Ta2MoGe2Si4 (C2), at 6 GPa | PET-OMat-S (machine-learned potential) | volume per atom: 14.4 Å³/atom
Ta5Re3 (P4/mmm) | r2SCAN meta-GGA | volume per atom: 16.6 Å³/atom
ZrWS3Se (Pm) | GFN1-xTB (tight binding) (remark: doubtful: it relaxed to a cell whose proportions differ from the given one's by over 8%) | volume per atom: 19.8 Å³/atom
pyrite-type PbO2 (Pa-3), -1% biaxial strain in the (001) plane | WC | volume per atom: 13.3 Å³/atom; vs expt.: unstrained PbO2 (P42/mnm): volume = 13.87 Å³/atom (diffraction)
Fe7Ir3PdNi3 (P4mm) | DFT (PBEsol) | volume per atom: 12.0 Å³/atom
ZnTe (P63mc), -1% biaxial strain in the (0001) plane | bond-order (force field) | volume per atom: 27.1 Å³/atom; vs expt.: unstrained ZnTe (F-43m): volume = 28.22 Å³/atom (diffraction)
IrNi (I4_1/amd) | DFT-LDA | volume per atom: 12.1 Å³/atom
TaPd (Pm-3m) | HSE06 hybrid DFT | volume per atom: 16.5 Å³/atom
ScPtCuIn (F-43m) | HSE06 hybrid DFT | volume per atom: 17.1 Å³/atom
barium carbonate (BaCO3) (R32) | CHGNet 0.3.0 (machine-learned potential) | volume per atom: 17.7 Å³/atom; vs expt.: BaCO3 (Pnma): volume = 15.19 Å³/atom (diffraction)
1T-tantalum disulphide | optB88-vdW | volume per atom: 19.4 Å³/atom; vs expt.: TaS2 (Fmm2): volume = 35.06 Å³/atom (diffraction)
VW3 (Immm), -1.6% biaxial strain in the (010) plane | SevenNet-l3i5 (machine-learned potential) | volume per atom: 15.3 Å³/atom